When CsNaTe (P4/nmm, No. 129) is calculated with DFT-PBE, the calculated band gap is 1.98 eV. When a two-dimensional (2D) nanosheet of PtTe (two layers, parallel, Te over Pt) is calculated with WC, the calculated band gap is 0.00 eV. When AuYZn (I4mm, No. 107) is calculated with DFT-PBE, the calculated band gap is 0.00 eV. When AlVSe4 (P2/m) is calculated with DFT-HSE06, the calculated band gap is 0.00 eV. When a two-dimensional (2D) nanosheet of BiSSbTe$_{2}$ (two layers, parallel, Te over Sb) is calculated with HSE06@PBE, the calculated band gap is 0.89 eV. When GeN$_{2}$OSi (Cm, No. 8) (1 + 1 superlattice) is calculated with PBEsol0, the calculated band gap is 5.56 eV. When SnTiSe4 (I-4) is calculated with HSEsol, the calculated band gap is 1.33 eV. We ran DFT (LDA) on Sn6SiGe (P-4m2) (2 + 2 superlattice) and found that its calculated band gap is 0.00 eV. We ran WC on CNNbZr (P4/mmm, No. 123) (1 + 1 superlattice) and found that its calculated band gap is 0.00 eV. We ran DFT-PBE on a two-dimensional (2D) nanosheet of zirconium disulfide and found that its calculated band gap is 0.98 eV. When B1 sodium chloride is calculated with GW (G0W0 from PBE), the calculated band gap is 8.13 eV. As measured, it has an optical gap of 7.9 eV (lowest absorption peak). We ran LDA (VWN) on NiPdSi2 (P21/m) and found that its calculated band gap is 0.00 eV.